LDA predicts that rhombohedral perovskite BaTiO₃ has a mass density of 6.223 g cm⁻³, an average distance from each atom to its closest neighbor of 2.065 Å, a lattice parameter a of 5.601 Å, a lattice parameter c of 6.871 Å and a smallest separation between any titanium atom and another atom of 1.893 Å. Experimentally, it has a = 5.655, c = 6.955 Å (diffraction). Experimentally, BaTiO3 (P4mm) has a density of 6.017 g/cm³. GGA-PBEsol predicts that the indium gallium aluminum antimonide In₂Ga₃AlSb₆ (No. 156) (remark: doubtful) has a single-crystal elastic constant C44 of 22.72 GPa, an isotropic Poisson ratio (VRH) of 0.313, an empirically estimated Vickers hardness of 3.101 GPa, an isotropic aggregate V_P of 3.740 km/s, a polycrystalline transverse sound velocity of 1.950 km/s and a Debye temperature from elastic wave velocities of 207.6 K. GGA-PBEsol predicts that the tantalum titanium carbide TaTiC₂ (No. 187) (at 3 gigapascals) has an average volume per atom of 10.4 Å^3/atom. r2SCAN+rVV10 gives the indium aluminum nitride In₂AlN₃ (No. 164) (at 8 gigapascals) an average volume per atom of 10.7 Å^3/atom.